Calculations on rhombohedral Mn2Co4GeSb (R-3m, no. 166) with DFT-LDA yield a formation energy of -0.10 eV atom⁻¹.
With GGA-PBE, we obtain for monoclinic Sr4AgCuO8 (C2/m, no. 12) a formation energy of -1.70 eV atom⁻¹.
Calculations on tetragonal BST 50/50 (P4mm, no. 99) with r²SCAN yield a formation energy of -3.47 eV atom⁻¹.
Calculations on orthorhombic BAl2P2As (Imm2, no. 44) with GGA-PBE yield a formation energy of -0.36 eV atom⁻¹.
When NiPt (P4/mmm) is measured, the formation enthalpy is -19 kJ/mol, or -0.096 eV/atom (298 K, calorimetry). With PET-OMat-S (machine-learned potential), we obtain for NiPt (R-3m) a formation energy of -0.07 eV atom⁻¹.
Calculations on monoclinic NaScZn4As4 (P2/m, no. 10) with GGA-PBEsol yield a formation energy of -0.46 eV atom⁻¹.
With GGA-PBEsol, we obtain for monoclinic Cd4InGaO6 (P2/m, no. 10) a formation energy of -1.11 eV atom⁻¹.
With WC, we obtain for orthorhombic copper aluminum selenide (Amm2, no. 38) (remark: doubtful: it includes the strain energy of another functional's geometry) a formation energy of -0.36 eV atom⁻¹.
With vdW-DF-C09, we obtain for rhombohedral ordered NiGe0.25Si0.75 (R3, no. 146) a formation energy of -0.37 eV atom⁻¹.
With DFT-LDA, we obtain for tetragonal GeBiSbSe4 (I-4m2, no. 119) a formation energy of -0.18 eV atom⁻¹.
With r²SCAN, we obtain for trigonal CoNiCu (P3m1, no. 156) (remark: doubtful: it includes the strain energy of another functional's geometry) a formation energy of 0.06 eV atom⁻¹.
Calculations on orthorhombic caesium lead chloride (Amm2, no. 38) with optB86b-vdW (remark: doubtful: it includes the strain energy of another functional's geometry) yield a formation energy of -1.71 eV atom⁻¹.
Calculations on rhombohedral Ga6InSb7 (R3m, no. 160) with PET-MAD-S 1.6 (machine-learned potential) yield a formation energy of -0.23 eV atom⁻¹.
Calculations on monoclinic Zr2CN (C2/m, no. 12) with PET-OMAD-S (machine-learned potential) yield a formation energy of -1.52 eV atom⁻¹.
With PET-OMat-S (machine-learned potential), we obtain for orthorhombic CsPbBr2I (Imma, no. 74) (Imma atomic arrangement) a formation energy of -1.33 eV atom⁻¹.
Experiment gives SrSi2 (I41/amd) a formation enthalpy of -120.9 kJ/mol, or -0.4177 eV/atom (298 K, Knudsen effusion mass spectrometry and weight loss). Calculations on α-strontium disilicide with GGA-PBEsol yield a formation energy of -0.41 eV atom⁻¹.
Calculations on tetragonal VZn2Ge (P4/mmm, no. 123) with GGA-PBE yield a formation energy of 0.01 eV atom⁻¹.
Calculations on rhombohedral Na2Zr3Cl8 (R3m, no. 160) with r²SCAN yield a formation energy of -1.90 eV atom⁻¹.
With SevenNet-l3i5 (machine-learned potential), we obtain for trigonal SnGeSSe (P3m1, no. 156) a formation energy of -0.28 eV atom⁻¹.
With r²SCAN, we obtain for Ce3HfO8 (P4/mmm) a formation energy of -3.68 eV atom⁻¹.
With GGA-PBEsol, we obtain for Mg3Zn2CdSe6 (P31m) a formation energy of -0.91 eV atom⁻¹.
Calculations on Nb3V3Ru2 (R3m) with PET-OMat-S (machine-learned potential) yield a formation energy of -0.18 eV atom⁻¹.
With PET-OMAD-S+D3(BJ) (machine-learned potential), we obtain for a two-dimensional structure of Sn2Si4As3P3 a formation energy of 0.12 eV atom⁻¹.
With PET-OMat-S (machine-learned potential), we obtain for monoclinic Zr6C5N (C2/m, no. 12) a formation energy of -1.10 eV atom⁻¹.